{"compound": "rock salt MgO", "method": "PBE", "GH [GPa]": 116.9, "aggregate Young's modulus Y (VRH) [GPa]": 279.3, "C11 [GPa]": 274.9, "C12 [GPa]": 91.46, "C44 [GPa]": 137.5, "observed": "shear modulus 130.2 GPa (periclase (rocksalt), 298 K, adiabatic), Young's modulus 310 GPa (at room temperature, on a single crystal), C11 296 GPa (single crystal, 298 K), C12 95.3 GPa (periclase, single crystal, 298 K), C44 156.13 GPa (single crystal, 298 K)"}
{"compound": "Si5C7", "space_group": "Cm, #8", "method": "r2SCAN+D3(BJ)", "D(E) averaged from about 0.4 eV below to about 0.4 eV above EF [states/eV per atom]": 0.085}
{"compound": "RbSnBr3", "space_group": "Pm-3m", "system": "+0.5% biaxial strain in the (111) plane", "method": "PBE+D3(BJ)+SOC", "remark": "doubtful: the gap is so narrow that the bands may be inverted", "conduction-band effective mass [mₑ]": 0.06}
{"compound": "RuFe2Pd", "space_group": "P4/mmm, #123", "method": "PBEsol", "remark": "doubtful", "atomic volume [Å³ per atom]": 13.0}
{"compound": "ordered Hf0.5Ti0.5NbN2", "space_group": "Pmm2, #25", "system": "biaxial ε∥ = -1.5%, (001) plane", "method": "PBEsol", "distance from Nb to its farthest first-shell neighbor [Å]": 2.262, "strain along the (001) plane normal [%]": 1.232}
{"compound": "4H-SiC", "space_group": "P6_3mc, #186", "system": "starting from P63mc structure 2", "method": "PBEsol", "calculated Eg^dir [eV]": 3.235, "observed": "SiC (3C, F-43m): smallest direct gap 5.8 eV (X5v-X1c critical point transition, assigned with band calculation, reflectivity)"}
{"compound": "ordered Ge0.5Si0.5O2", "space_group": "C222_1, #20", "system": "biaxial ε∥ = +1%, (001) plane", "method": "MACE-MPA-0 (machine-learned potential)", "E_strained − E_unstrained [meV per atom]": 0.542, "average in-plane stress (tensile positive) [GPa]": 0.560}
{"compound": "Ga", "space_group": "I-43d", "system": "+0.5% biaxial strain in the (111) plane", "method": "r2SCAN", "atomic volume [Å³ per atom]": 17.8, "observed": "unstrained Ga (Cmcm): volume 18.68 Å³/atom (257 K, diffraction)"}
{"compound": "CSi7", "space_group": "R3, #146", "method": "GFN1-xTB (tight binding)", "D(E) averaged from about 0.2 eV below to about 0.2 eV above EF [states/eV per atom]": 0.142}
{"compound": "MnHgSSe", "space_group": "P3m1, #156", "method": "MACE-MPA-0 (machine-learned potential)", "incompressibility [GPa]": 44}
{"compound": "Mg2CdWTe6", "space_group": "Pmmn, #59", "method": "SCAN", "remark": "doubtful: it includes the strain energy of another functional's geometry", "formation energy from the elements [eV atom⁻¹]": -0.10}
{"compound": "Sb2Te3", "space_group": "R-3m, #166", "system": "uniaxial strain ε = +0.75% along [11-20]", "method": "PBE+D3(BJ)", "lowest zone-center optical phonon frequency (negative if imaginary) [1/cm]": 52.07}
{"compound": "NaLaTi2O6", "space_group": "P4/mmm, #123", "method": "MACE-MPA-0 (machine-learned potential)", "GH [GPa]": 95.51, "aggregate Young's modulus Y (VRH) [GPa]": 245.3, "C11 [GPa]": 330.7, "C12 [GPa]": 100.6, "C13 [GPa]": 130.3, "C33 [GPa]": 319.3}
{"compound": "YHf2Zr", "space_group": "Pmm2, #25", "system": "uniaxial strain ε = +1.2% along [001]", "method": "r2SCAN", "remark": "without LO-TO splitting", "highest phonon wavenumber at q = 0 (without LO–TO splitting) [1/cm]": 170}
{"compound": "YScIn2N4", "space_group": "I4/mmm, #139", "system": "+3% [001]/[100] shear strain", "method": "PBE", "E_strained − E_unstrained [meV per atom]": 4.290, "tangential stress [GPa]": 3.460}
{"compound": "Sc2O3", "space_group": "P-3m1, #164", "method": "PBE", "remark": "doubtful: it includes the strain energy of another functional's geometry", "relative energy vs. the R-3c polymorph [meV per atom]": 93.64}